AuCo2Zr2 (space group Immm); PET-OMat-S (machine-learned potential) (remark: without LO-TO splitting); highest optical phonon frequency at Γ 270 cm^-1
AgInSTe (space group R3m); DFT (r2SCAN); volume per atom 29 A^3/atom
Sn2TiS4Se2 (space group C2/m); PBEsol+DMFT; theoretical band gap 0.0 eV
coesite (silicon dioxide), +0.8% biaxial strain in the (010) plane; hybrid DFT (HSE06); theoretical min. direct gap 7.750 eV; energy relative to the unstrained structure 0.979 meV/atom; direction-averaged in-plane stress σip (positive for tension) 1.980 GPa; vs lab value: unstrained SiO2 (P42/mnm): optical gap = 8.75 eV (single crystal, 290 K, optical absorption threshold)